First-principles data

Within DD-RSH-CAM with spin-orbit coupling, MgCdSe2 [P-4m2, no. 115] is found to have a computed DD-RSH-CAM minimum direct gap minus fundamental gap of 0.00 eV.

Within DFT (LDA), delta-AuSn is found to have an E_f of -0.2 eV atom⁻¹. As measured, AuSn (P63/mmc) has a formation enthalpy of -30.5 kJ/mol, or -0.158 eV per atom (at 273 K, by metal solution calorimetry).

LaCuOTe [P4/nmm, no. 129] (element: Cu) was studied in a learned potential, harmonic, on a structure that the potential relaxed and DFT didn't, where its MLIP-predicted lowest ω_opt(Γ) (< 0 if imaginary) equals 44 1/cm, its ML-potential frequency of the top Gamma-point phonon excluding the LO shift equals 428 1/cm, its lowest cell-doubling zone-boundary phonon frequency (MLIP, imaginary modes shown as negative) equals 16 1/cm, its frequency of the most unstable phonon mode with a machine-learned interatomic potential (negative, or 0 if all modes are stable) equals 0 1/cm, its phonon ω_max (MLIP) equals 512 1/cm and its MLIP-predicted mean phonon wavenumber equals 179 1/cm.

BiPtTe [P213] was studied in DFT-r2SCAN, where its E_f equals -0.4 eV atom⁻¹.

Within r2SCAN+D4, La4Rh2Br3 [R-3m, no. 166] is found to have an E_f of -1.4 eV atom⁻¹.

Within phonons at Γ and the response to a field (r2SCAN), epsilon-Ag2V4O11 [C2/m, no. 12] is found to have a static dielectric constant ε_s (AMSET input) of 33.7 and a ħω_po of 52 meV.

Within isotropic Eliashberg theory in PBEsol, ZrCu2Zn [Fm-3m] is found to have a superconducting T_c within the isotropic approximation to Eliashberg theory of 0.0 K.

Within DFT-r2SCAN, Hg3BeTe4 [P-43m, no. 215] is found to have a κ_L along the highest-κ direction at 300 K (r2SCAN, BTE) of 0.95 W m⁻¹ K⁻¹.

Within r2SCAN+rVV10, Mg2Ga2Se5 [P-3m1, no. 164] is found to have a κ_L along the highest-κ direction at 300 K (r2SCAN, BTE) of 7.49 W m⁻¹ K⁻¹.

Within DFT-r2SCAN, Mg2AgAlPo4 [I-42m] is found to have a lattice thermal conductivity along the a axis at 300 K from the Boltzmann transport equation with r2SCAN of 1.49 W m⁻¹ K⁻¹, a κ_L along b at 300 K (r2SCAN, phonon BTE) of 1.49 W m⁻¹ K⁻¹, a lattice thermal conductivity κ_L in the c direction at 300 K from the phonon BTE with the r2SCAN functional of 1.37 W m⁻¹ K⁻¹, a phonon MFP at 50% of cumulative κ_L at 300 K from the Boltzmann transport equation with r2SCAN of 43.2 nm, an average lattice thermal conductivity κ_L at 300 K without isotope scattering (Boltzmann transport equation, r2SCAN) of 1.45 W m⁻¹ K⁻¹ and a fractional four-phonon contribution to the inverse lifetime of heat-carrying phonons at 300 K from Boltzmann transport theory at the r2SCAN level of 29.0 %.

Within DFT-r2SCAN, Ca2Pt7InP3 [I-4m2, no. 119] is found to have an electron-phonon resistivity at 300 K of 73 μΩ-cm.

Within perturbation theory (r2SCAN), SrBi2Se4 [R-3m, no. 166] is found to have an ion-clamped dielectric constant passed to AMSET of 10.3.